## cubic tin(II) telluride, (001) in-plane biaxial strain of -2%
MACE-MPA-0 (machine-learned potential) results
remark: without LO-TO splitting
highest Γ-point phonon frequency: 54 1/cm
expt.: unstrained SnTe (rock salt, Fm-3m): zone-centre TO phonon 3.2 meV (4 K)

## C8 Nb1 Si7 (P3m1, #156)
PET-OMAD-S (machine-learned potential) results
formation enthalpy: -0.2 eV atom⁻¹

## MnNb2O6 (P42/mnm), +0.8% uniaxial strain along [110]
CHGNet 0.3.0 (machine-learned potential) results
V/N: 12 Å³ per atom
expt.: unstrained MnNb2O6 (Pbcn): volume 11.73 Å³/atom (diffraction)

## CuAu-ordered InGaSb$_{2}$ (P$\bar{4}$m2, #115), -2% uniaxial strain parallel to [110]
DFT (PBEsol) results
strain energy E$_{s}$: 1.650 meV atom⁻¹
σ (uniaxial, tension positive): -0.839 GPa

## Hf1 Pt1 S4 (P3m1, #156), with the lattice vectors of HfSnS$_{4}$
rev-vdW-DF2 results
bulk modulus B$_{0}$: 24 GPa

## Ag1 B2 Cu1 H8 (P3m1, #156)
DFT (PBEsol) results
mass per unit volume: 3.114 g/cc
average nearest-neighbor distance ⟨d$_{NN}$⟩: 1.346 angstrom
cell length a: 4.055 angstrom
lattice parameter c: 7.533 angstrom
average Cu-site bond length (7 nearest neighbors): 1.990 angstrom

## Hf1 Mo2 W2 Zr1 (Imm2, #44), (001) in-plane biaxial strain of +2.25%
vdW-DF-C09 results
calculated VBM–CBM gap: 0.0 eV

## wurtzite gallium(III) nitride
optB88-vdW results
G$_{VRH}$: 101.4 GPa
Hill Young's modulus E$_{H}$: 253.8 GPa
stiffness matrix element C11: 316.2 GPa
stiffness matrix element C12: 112.8 GPa
stiffness matrix element C13: 79.55 GPa
expt.: shear modulus 118 GPa, Young's modulus 320 GPa, C11 377 GPa (hexagonal, single crystal), C12 145 GPa (wurtzite, single crystal, bulk), C13 106 GPa (wurtzite, single crystal, bulk)

## In2 S1 Te1 (Fmmm, #69)
DFT (r2SCAN) results
cell length a: 6.984 angstrom
cell length b: 11.74 angstrom
lattice parameter c: 11.77 angstrom
mass per unit volume: 5.357 g/cc
average nearest-neighbor distance ⟨d$_{NN}$⟩: 2.829 angstrom

## As1 Bi1 O4 Y4 (C2/m, #12)
MS2 results
V/N: 19 Å³ per atom

## Lu1 O7 Sc1 Si2 (C2, #5), (001) in-plane biaxial strain of -3%
vdW-DF-cx results
calculated VBM–CBM gap: 4.8 eV

## Ti12Pb2TlSn (P-6m2)
rev-vdW-DF2 results
remark: doubtful: it includes the strain energy of another functional's geometry
formation enthalpy: -0.1 eV atom⁻¹

## B1 Li1 O4 Si1 (I$\bar{4}$, #82)
DFT (PBEsol) results
V/N: 9 Å³ per atom
expt.: volume 9.29 Å³/atom (diffraction)

## Ge2Al2Te5 (P-3m1), -1.2% biaxial strain in the (0001) plane
rev-vdW-DF2 results
strain energy E$_{s}$: 2.424 meV atom⁻¹
mean in-plane normal stress in the tension-positive convention: -1.186 GPa

## Ge2SnSiO8 (Pm), +0.5% biaxial strain in the (001) plane
HSE06@PBE results
calculated min. direct gap: 3.521 eV

## Ge2 Pt1 Ru3 Si2 (Amm2, #38)
DFT (PBE) results
formation enthalpy: -0.3 eV atom⁻¹